{"formula": "chromium monosilicide (CrSi)", "sg": "P213", "xc": "optB86b-vdW", "magnetic moment per atom [μ_B/atom]": 0.00}
{"formula": "Heusler InZrPd2", "xc": "HSEsol", "unit-cell parameter a [Å]": 6.515, "expt.": "a = 6.553 Å (polycrystal, powder X-ray diffraction)"}
{"formula": "defect chalcopyrite In2HgTe4", "xc": "HSE06+D3", "E_f [eV atom⁻¹]": -0.35}
{"formula": "η-TiNi3", "sg": "P63/mmc", "xc": "revPBE", "incompressibility [GPa]": 181}
{"formula": "AuBe5-type Ni5Zr", "sg": "F-43m", "xc": "LAK", "E_f [eV atom⁻¹]": -0.23, "expt.": "formation enthalpy = -210 kJ/mol, or -0.362 eV per atom"}
{"formula": "Mg10Si3O18H4", "sg": "Pnn2", "xc": "r2SCAN", "E_f [eV atom⁻¹]": -2.70, "expt.": "Mg10Si3O18H4 (superhydrous B, Pnnm): formation enthalpy = -9328 kJ/mol (298 K, drop-solution calorimetry)"}
{"formula": "bertrandite (Be4Si2O9H2)", "xc": "LAK", "incompressibility [GPa]": 83, "expt.": "bulk modulus = 70 GPa (bertrandite, single crystal, isothermal, static compression)"}
{"formula": "CsCl-type CdTm", "sg": "Pm-3m", "xc": "r2SCAN", "elastic stiffness c33 [GPa]": 88.7, "elastic stiffness c44 [GPa]": 51.6, "elastic stiffness c66 [GPa]": 51.6}